First-principles data

Ag2HgSnSSe3 in Cm, no. 8 was studied in PET-OMAD-S (machine-learned potential), where its volume per atom equals 26.4 Å3/atom.
Within r2SCAN+D3(BJ), Pt5SSe8Te in P3m1 is found to have a volume per atom of 21.0 Å3/atom.
langasite-type La3Ga5SnO14 was studied in DFT-r2SCAN, where its volume per atom equals 13.4 Å3/atom. As measured, it has a volume of 13.19 Å³/atom (diffraction).
MnPtO4 in C2/m, no. 12 was studied in SevenNet-l3i5+D3(BJ) (machine-learned potential), where its volume per atom equals 10.9 Å3/atom.
LaYRe2CSi2 in Cm, no. 8 was studied in PET-OMat-S (machine-learned potential), where its volume per atom equals 18.2 Å3/atom.
MgPbSnTe3 in P3m1, no. 156 was studied in DFT (LDA), where its volume per atom equals 29.2 Å3/atom.
Within PET-OMat-S (machine-learned potential), Ba2LuScAu2Te6 in C2/m is found to have a volume per atom of 31.6 Å3/atom.
MnFe3Co3Pt in P4mm, no. 99 (-2% isotropic strain within the (001) plane) was studied in DFT-PBEsol (remark: not the ground state), where its volume per atom equals 11.4 Å3/atom.
Within DFT-PBEsol, LaVO4 in I41/a is found to have a volume per atom of 13.2 Å3/atom. Experimentally, LaVO4 (P21/c) has a volume of 13.90 Å³/atom (293 K, diffraction).
Within MACE-MPA-0 (machine-learned potential), BaSrSnO4 in Cmcm, no. 63 is found to have a volume per atom of 16.2 Å3/atom.
ilmenite cadmium metastannate ([1-100] axis strained uniaxially by +1.2%) was studied in r2SCAN+D3(BJ)-ATM, where its volume per atom equals 13.0 Å3/atom.
Within EAM (force field), Co2NiAg3 in P3m1 (+1% biaxial strain in the (0001) plane) is found to have a volume per atom of 14.5 Å3/atom.